CaAsS3 in P21/c by r2SCAN with independent particles and HSE06's gap, at long wavelengths => long-wave birefringence by independent particles 0.059, long-wave refractive index by independent particles 2.39
ZrTi2S6 (zirconium titanium sulfide) in P2_1/m by r2SCAN => electronic permittivity 12.18
CrVO4-type indium(III) phosphate in Cmcm by r2SCAN => volume 12.2 Å³ per atom; vs expt.: volume 11.75 Å³/atom (diffraction)
FeCoP (iron cobalt phosphide) in Pnma by r2SCAN => root-mean-square Fermi velocity 2.94 10⁵ m/s, excess of the majority spin's squared plasma frequency over the minority's 2.6 eV²